DFT-PBEsol run on Ru3RhSn8 (space group P422) finished: lattice constant a = 6.372 angstrom, c-axis lattice parameter = 5.693 angstrom, crystallographic density D_x = 9.740 g/cm^3, mean nearest-neighbour (NN) spacing = 2.771 angstrom, min. Sn–1NN distance = 2.768 angstrom, longest Sn–neighbour distance in the first coordination sphere = 3.540 angstrom
DFT-r2SCAN run on tetragonal Ti2MnIr2CuGa2 (space group P-4m2, tetragonal) finished: lattice constant a = 4.228 angstrom, c-axis lattice parameter = 6.095 angstrom, crystallographic density D_x = 11.25 g/cm^3, mean nearest-neighbour (NN) spacing = 2.589 angstrom
DFT-r2SCAN run on BaPdCuSi (space group R3m) finished: lattice constant a = 4.258 angstrom, c-axis lattice parameter = 16.93 angstrom, crystallographic density D_x = 6.286 g/cm^3, mean nearest-neighbour (NN) spacing = 2.663 angstrom
DFT-r2SCAN run on Sr3PbS (space group Pm-3m) finished: lattice constant a = 5.670 angstrom, crystallographic density D_x = 4.575 g/cm^3, mean nearest-neighbour (NN) spacing = 3.070 angstrom, mean nearest-neighbour (NN) distance of sulfur for a coordination number of 6 = 2.835 angstrom
DFT-r2SCAN run on tetragonal Ir2CuZn (space group P4mm, tetragonal) finished: lattice constant a = 2.720 angstrom, c-axis lattice parameter = 7.264 angstrom, crystallographic density D_x = 15.86 g/cm^3, mean nearest-neighbour (NN) spacing = 2.619 angstrom, mean nearest-neighbour (NN) distance of zinc for a coordination number of 12 = 2.665 angstrom
DFT-r2SCAN run on orthorhombic CoPtNi2 (space group F222, orthorhombic) finished: lattice constant a = 5.141 angstrom, b = 5.142 angstrom, c-axis lattice parameter = 7.240 angstrom, crystallographic density D_x = 12.89 g/cm^3, mean nearest-neighbour (NN) spacing = 2.565 angstrom, mean nearest-neighbour (NN) distance of cobalt for a coordination number of 12 = 2.567 angstrom
DFT-r2SCAN run on orthorhombic Cu2HgZrSe2Te2 (space group Fmm2, orthorhombic), +2% biaxial strain in the (100) plane finished: lattice constant a = 8.276 angstrom, b = 8.770 angstrom, c-axis lattice parameter = 12.25 angstrom, crystallographic density D_x = 6.214 g/cm^3, mean nearest-neighbour (NN) spacing = 2.544 angstrom, min. Se–1NN distance = 2.440 angstrom
DFT-HSE06 run on trigonal GaAl2NP2 (space group P3m1, trigonal) finished: lattice constant a = 3.599 angstrom, c-axis lattice parameter = 9.004 angstrom, crystallographic density D_x = 3.282 g/cm^3, mean nearest-neighbour (NN) spacing = 2.149 angstrom, min. Ga–1NN distance = 1.967 angstrom, longest Ga–neighbour distance in the first coordination sphere = 1.967 angstrom
DFT-r2SCAN run on orthorhombic HfTaNbC2 (space group Imm2, orthorhombic), -1% biaxial strain in the (001) plane finished: lattice constant a = 3.185 angstrom, b = 4.309 angstrom, c-axis lattice parameter = 9.909 angstrom, crystallographic density D_x = 11.63 g/cm^3, mean nearest-neighbour (NN) spacing = 2.186 angstrom, min. Ta–1NN distance = 2.163 angstrom
DFT-r2SCAN run on tetragonal Cs3RbS2 (space group P-4m2, tetragonal), at 1.5 GPa finished: lattice constant a = 5.559 angstrom, c-axis lattice parameter = 7.857 angstrom, crystallographic density D_x = 3.750 g/cm^3, mean nearest-neighbour (NN) spacing = 3.394 angstrom, min. Cs–1NN distance = 3.374 angstrom, longest Cs–neighbour distance in the first coordination sphere = 3.434 angstrom
DFT-HSE06 run on trigonal HgZn2Te3 (space group P3m1, trigonal) finished: lattice constant a = 4.444 angstrom, c-axis lattice parameter = 10.90 angstrom, crystallographic density D_x = 6.361 g/cm^3, mean nearest-neighbour (NN) spacing = 2.688 angstrom
DFT-HSE06 run on orthorhombic Ca2PtO4 (space group Cmmm, orthorhombic) finished: lattice constant a = 6.812 angstrom, b = 9.227 angstrom, c-axis lattice parameter = 3.218 angstrom, crystallographic density D_x = 5.570 g/cm^3, mean nearest-neighbour (NN) spacing = 2.135 angstrom
DFT-r2SCAN run on V2MoO8 (space group Cmm2), -1% uniaxial strain along [001] finished: lattice constant a = 3.646 angstrom, b = 19.17 angstrom, c-axis lattice parameter = 4.103 angstrom, crystallographic density D_x = 3.774 g/cm^3, mean nearest-neighbour (NN) spacing = 1.720 angstrom, min. V–1NN distance = 1.581 angstrom; vs lab value: V2MoO8 (Cmm2): a = 3.62, b = 19.4, c = 4.13 Å (diffraction, on the paper's own axes)
DFT-r2SCAN run on trigonal MgZn5Se6 (space group P3m1, trigonal) finished: lattice constant a = 4.030 angstrom, c-axis lattice parameter = 19.90 angstrom, crystallographic density D_x = 4.895 g/cm^3, mean nearest-neighbour (NN) spacing = 2.463 angstrom
DFT-HSE06 run on orthorhombic ScNbO4 (space group Cmc21, orthorhombic) finished: lattice constant a = 3.675 angstrom, b = 15.88 angstrom, c-axis lattice parameter = 5.196 angstrom, crystallographic density D_x = 4.421 g/cm^3, mean nearest-neighbour (NN) spacing = 1.925 angstrom, longest O–neighbour distance in the first coordination sphere = 2.267 angstrom
DFT-r2SCAN run on rhombohedral SrMgSe2 (space group R-3m, rhombohedral), +0.5% biaxial strain in the (0001) plane finished: lattice constant a = 4.172 angstrom, c-axis lattice parameter = 20.31 angstrom, crystallographic density D_x = 4.390 g/cm^3, mean nearest-neighbour (NN) spacing = 2.885 angstrom, min. Se–1NN distance = 2.821 angstrom, longest Se–neighbour distance in the first coordination sphere = 3.079 angstrom